DFT results

Task: estimate the HSE06@PBE result for the (110) surface of BN [F-43m] (9.0 Å film).
Answer: electron affinity χ 3.80 eV
Experiment gives BN (cubic, F-43m) an electron affinity of -0.3 eV.

Task: estimate the DFT-PBEsol result for a nanosheet of HfZrSe₄ (hafnium zirconium selenide) [#12] (3 monolayers).
Answer: electron affinity χ 5.25 eV

Q: What does DFT-PBEsol give for the (11-20) face of CdHgSTe [#156] (film thickness 8.7 Å)?
A: The electron affinity χ is 4.15 eV.

Q: What does DFT-PBEsol give for the (010) surface of AuGaO3 [Cc] (6.3 Å film)?
A: The electron affinity χ is 5.00 eV.

Q: What does DFT (LDA) give for the (110) surface of chalcopyrite CuInSe2 [I-42d] (6.2 Å film)?
A: The electron affinity χ is 4.40 eV.
Experiment gives CuInSe2 (chalcopyrite, I-42d) an electron affinity of 4.6 eV (p-type).

Task: estimate the DFT-PBE result for the (001) face of Mg₂ZnO₃ (magnesium zinc oxide) [#71] (film thickness 13.6 Å).
Answer: electron affinity χ 2.96 eV

Task: estimate the vdW-DF-C09 result for a nanosheet of SnSiS₂Se₂ (remark: doubtful).
Answer: electron affinity χ 5.69 eV

Q: What does r2SCAN+rVV10 give for a film with its surfaces parallel to the (11-20) planes of Ga₂NAs (thickness t ≈ 7 Å (ordered-cell indices), Sb substitution at the outermost As sites)?
A: The electron affinity χ is 4.14 eV.

Task: estimate the r2SCAN+rVV10 result for a nanosheet of CrSiTe₃ [#148] (2 monolayers).
Answer: electron affinity χ 4.57 eV

Task: estimate the LDA+SOC result for a sheet of SnSSe [C2/m] (2 layers).
Answer: electron affinity χ 5.58 eV

Q: What does DFT-HSE06 give for the (010) face of AlIn₂PSb₂ [#8] (film thickness 4.4 Å)?
A: The electron affinity χ is 3.41 eV.

Q: What does DFT (LDA) give for the (010) surface of Au2O3 [Fdd2] (12.8 Å film)?
A: The electron affinity χ is 6.69 eV.

Task: estimate the DFT-r2SCAN result for a nanosheet of Ga₅InTe₅Se (remark: doubtful).
Answer: electron affinity χ 3.89 eV

Q: What does DFT-PBE give for the (110) surface of CuAlTe2 [I-42d] (8.6 Å film)?
A: The electron affinity χ is 4.03 eV.

Task: estimate the HSE06@PBE result for a film with its surfaces parallel to the (111) planes of Rb₂S (rubidium sulfide) (thickness ~9 Å, K replacing the outermost Rb atoms).
Answer: electron affinity χ 1.28 eV

Q: What does DFT-PBE give for the (010) surface of Zn5SSe3Te [Imm2] (6.0 Å film)?
A: The electron affinity χ is 3.33 eV.

Q: What does PBEsol+D3(BJ) give for a nanosheet of Sn₆TeSSe₁₀ (remark: doubtful)?
A: The electron affinity χ is 5.30 eV.

Task: estimate the PBE+D3(BJ) result for a nanosheet of In₃GaSe₄ (indium gallium selenide) [#6] (2 monolayers) (remark: doubtful).
Answer: electron affinity χ 4.66 eV

Task: estimate the rev-vdW-DF2 result for a nanosheet of alpha-SnSe (4 monolayers).
Answer: electron affinity χ 3.86 eV
Experimentally, SnSe (orthorhombic (GeS-type, Pnma)) has an electron affinity of 4.03 eV ((100) face, photoemission plus optical absorption).

Task: estimate the PBE+D4 result for the (10-10) face of wurtzite ZnO (film thickness 8.5 Å).
Answer: electron affinity χ 4.83 eV
In experiments on the (10-10) surface of ZnO (P63mc), the electron affinity is 4.6 eV ((10-10) face).

Q: What does HSE06@PBE give for the (001) surface of diamond cubic Si [Fd-3m] (6.8 Å film, hydrogen-capped)?
A: The electron affinity χ is 3.32 eV.

Q: What does DFT-PBE give for a neutral bromine-site vacancy in a sheet of CdBr₂ (cadmium bromide) (36 atoms per supercell)?
A: The electron affinity χ is 4.51 eV.

Task: estimate the DFT-PBE result for the (001) face of pyrite-type PtSb₂ [#205] (film thickness 6.5 Å).
Answer: electron affinity χ 4.45 eV

Task: estimate the DFT-PBEsol result for a nanosheet of β-ZrNCl (number of layers: 1).
Answer: electron affinity χ 4.81 eV

Task: estimate the HSE06@PBE result for the (100) face of CdZn₂S₃ (cadmium zinc sulfide) [#119] (film thickness 7.9 Å).
Answer: electron affinity χ 3.74 eV

Q: What does PBEsol+D3(BJ) give for the (001) surface of MgO [Fm-3m] (8.5 Å film)?
A: The electron affinity χ is 1.73 eV.
When MgO (Fm-3m) is measured, the electron affinity is 1 eV.

Q: What does AM05 give for the (001) surface of TiO2 [Pnma] (18.1 Å film)?
A: The electron affinity χ is 3.78 eV.
When TiO2 (phase not stated) is measured, the electron affinity is 4.1 eV (from conduction band minimum versus vacuum).

Task: estimate the DFT-PBE result for a film with its surfaces parallel to the (010) planes of YScInN₃ (yttrium scandium indium nitride) (thickness t ≈ 7 Å (ordered-cell indices), Bi substitution at the outermost Y sites).
Answer: electron affinity χ 3.04 eV

Task: estimate the DFT-HSE06 result for the (11-20) surface of Cd2Zn3S3Se2 [R3m] (8.0 Å film).
Answer: electron affinity χ 3.56 eV

Task: estimate the DFT (LDA) result for the (100) face of In₂Al₃As₅ (indium aluminum arsenide) [#44] (film thickness 4.1 Å).
Answer: electron affinity χ 3.77 eV

Task: estimate the HSE06@PBE result for a sheet of SbAsO4.
Answer: electron affinity χ 2.41 eV

Task: estimate the DFT-PBE result for the (10-10) face of hexagonal ZnTe [#186] (film thickness 14.8 Å).
Answer: electron affinity χ 3.22 eV
Experimentally, ZnTe (F-43m) has an electron affinity of 3.53 eV.